At the Stillinger-Weber (force field) level, Zn2SSe (space group R3m) (+2.25% uniaxial strain along [1-100]) shows a volume of 22 Å³/atom.

At the SevenNet-0+D3(BJ) (machine-learned potential) level, orthorhombic GeHgLi2O4 (space group C2221) (+3% uniaxial deformation along [010]) shows a volume of 13 Å³/atom.

At the DFT (PBEsol) level, orthorhombic MgPbS6Zr2 (space group Pmm2) (ε_biax = -1% in the (100) plane) (remark: doubtful: the cells may differ in a second way, such as a distortion that only some of them made, so their differences needn't come from the stated change) shows a volume of 27 Å³/atom.

At the PET-OMAD-S (machine-learned potential) level, sulvanite-type Cu3TaTe4 shows a volume of 25 Å³/atom.

At the PET-OMat-S (machine-learned potential) level, rhombohedral N2TiW (space group R-3m) (3 GPa) shows a volume of 10 Å³/atom.

According to r2SCAN meta-GGA, γ-Fe (remark: not the ground state; doubtful) has a volume of 12 Å³/atom. Experiment gives Fe (Fm-3m) a volume of 11.89 Å³/atom (diffraction).

At the r2SCAN meta-GGA level, tetragonal N5TaW4 (space group I4/m) (3 GPa) shows a volume of 10 Å³/atom.

According to DFT (PBEsol), rhombohedral AgNiPt2 (space group R-3m) has a volume of 14 Å³/atom.

According to r2SCAN meta-GGA, CdNaO2 (space group P4/mmm) has a volume of 12 Å³/atom.

According to PET-OMat-S (machine-learned potential), orthorhombic IrPtSi2 (space group Pmn21) (-0.75% uniaxial deformation along [010]) has a volume of 15 Å³/atom.

At the DFT (PBE) level, monoclinic Mn5Pd3Pt2 (space group P2/m) (ε_biax = +1.2% in the (010) plane) shows a volume of 15 Å³/atom.

According to PET-OMAD-S (machine-learned potential), tetragonal CdS2Sn (space group P4/mmm) has a volume of 22 Å³/atom.

At the DFT (PBEsol) level, ZrN (space group P63/mmc) (started as P-3m1) shows a volume of 12 Å³/atom. In the lab, ZrN (Fm-3m) shows a volume of 11.99 Å³/atom (diffraction).

According to DFT (PBEsol), LaMnMg2 (space group P4/mmm) has a volume of 23 Å³/atom.

According to MACE-MPA-0 (machine-learned potential), tetragonal AuNa2 (space group I4/mcm) has a volume of 26 Å³/atom. Measurements on it find a volume of 25.31 Å³/atom (diffraction).

At the DFT (PBE) level, Sr2NbTiO6 (space group I4/m) shows a volume of 13 Å³/atom.

According to PET-OMAD-S+D3(BJ) (machine-learned potential), Y2ScInN4 (space group Cm) has a volume of 13 Å³/atom.

At the r2SCAN meta-GGA level, PbS (space group F-43m) shows a volume of 36 Å³/atom. As measured, PbS (Fm-3m) has a volume of 25.91 Å³/atom (150 K, diffraction).

At the PBE+D3(BJ) level, BiSbS2I2 (space group Pmn21) shows a volume of 29 Å³/atom.

According to BLYP, CdHgTe2 (space group R3m) has a volume of 39 Å³/atom.

According to revPBE, cubic F3FeLi (space group P213) has a volume of 12 Å³/atom.

At the PET-OMAD-S (machine-learned potential) level, rhombohedral HfN5Nb2Zr2 (space group R3m) (4 GPa) shows a volume of 11 Å³/atom.

At the PET-MAD-S 1.6 (machine-learned potential) level, rhombohedral AgIr8La3 (space group R3m) (ε_biax = +1.5% in the (0001) plane) shows a volume of 19 Å³/atom.

According to DFT (PBEsol), CePdSn (space group F-43m) has a volume of 24 Å³/atom. In experiments on CePdSn (Pnma), the volume is 23.61 Å³/atom (diffraction).

According to DFT (PBEsol), monoclinic AlGa2InO6 (space group Cm) has a volume of 11 Å³/atom.

At the optB88-vdW level, orthorhombic N2TaTi (space group Imm2) shows a volume of 10 Å³/atom.

At the RPBE level, hexagonal Te2VZr6 (space group P-62m) shows a volume of 22 Å³/atom.

According to MS2, trigonal SeTe2Zn3 (space group P3m1) has a volume of 26 Å³/atom.

According to revPBE, trigonal ordered Ga0.5Al0.5N (space group P3m1) has a volume of 11 Å³/atom.

According to PBE+D3, fluorite O2Si has a volume of 8 Å³/atom. In experiments on O2Si (P3221), the volume is 12.56 Å³/atom (diffraction).

At the rev-vdW-DF2 level, hexagonal AsB (space group P63/mmc) shows a volume of 18 Å³/atom. Experiment gives AsB (F-43m) a volume of 13.63 Å³/atom (diffraction).

At the PBE+D3(BJ) level, rhombohedral CrGeTe3 (space group R-3) (ε_biax = -2% in the (0001) plane) shows a volume of 26 Å³/atom. When unstrained CrGeTe3 (R-3) is measured, the volume is 27.36 Å³/atom (270 K, diffraction).